Calculated properties

Lu2Mn2O7 (No. 227) by HSE03 => magnetic moment 0.55 μB/atom [expt.: saturation moment per atom 0.4727 μB (powder, 5 K, magnetization versus field)]
Pt2Mo-type VNi2, +2% uniaxial strain along [100], other dimensions held by MEAM (force field) (remark: doubtful: it relaxed to a cell whose proportions differ from the given one's by over 8%) => lowest optical phonon at the zone centre (negative if imaginary) 208.9 cm⁻¹
LiAsSe2 (Cc) by DFT-PBEsol => formation energy -0.56 eV/atom
Ni6Al7In2 (R3), -2.4% uniaxial strain along [1-100] by DFT-PBE => volume 14.7 Å³/atom
NaCuH2S2 (No. 49) by DFT-PBE => volume 17.1 Å³/atom
S (No. 154), at 4.5 GPa by DFT (LDA) => electron effective mass 0.63 m_e
t-Te by DFT-r2SCAN => bulk modulus 16 GPa [expt.: bulk modulus 23 GPa (298 K, isothermal)]
WCr2B3 (No. 63) by PBE+rVV10L => computed band gap 0.00 eV